DFT results

Compound, Symmetry, Theory, Result, expt.
TaMoTe4, "Pmma, no. 51", r²SCAN+D4, formation energy -0.35 eV/atom, -
Pd15Se2, Cmmm, r2SCAN meta-GGA, shear modulus 44 GPa; Young's modulus 120 GPa, -
SiC (silicon carbide), "Cmc2_1, no. 36", r2SCAN meta-GGA, bulk modulus 197 GPa, "SiC (β (3C), F-43m): bulk modulus 211 GPa (298 K, from elastic constants)"
Hf3BN, Pnma, r2SCAN meta-GGA, magnetic moment 0.00 μB/atom, -
K40Cu7SbO16Se8, Fmm2, HSEsol, magnetic moment 0.00 μB/atom, -
Pt7AuSb16, "R-3, no. 148", r²SCAN+rVV10, formation energy -0.47 eV/atom, -
CoPO4, Cmcm, r2SCAN meta-GGA, largest atomic moment 2.92 μB; magnetisation 0.00 T; lead of parallel spins over the best other order -39 meV per magnetic atom, "CoPO4 (Pnma): ordered moment 3.1 μB (for Co, neutron powder diffraction)"
ordered PtSn0.5Ge0.5, "P-6m2, no. 187", r2SCAN meta-GGA, formation energy -0.48 eV/atom, -